DFT-PBE gives the (001) surface of WMo (P21/m) (20.7 Å film) a work function of 4.15 eV.
HSE06@PBE gives a two-dimensional crystal of ε-InSe (1-layer slab) an electron affinity of 4.12 eV. Experimentally, InSe (layered, R3m) has an electron affinity of 4.45 eV (few layers).
DFT-r2SCAN gives W replacing Zr (site 1 of 2) in HfZr2TiSi4 (No. 6) (substituted fraction x = 1/8) a density of states within about 0.4 eV of the Fermi level of 0.339 states/eV per atom.
DFT-PBEsol predicts that the HfZrTi2N2 (100) surface (No. 65) (film thickness 7.0 Å) has a mean distance to the nearest neighbour of 2.099 Å, a distance between the film's outermost nuclei of 5.972 Å and a shortest distance between two atoms of 1.986 Å.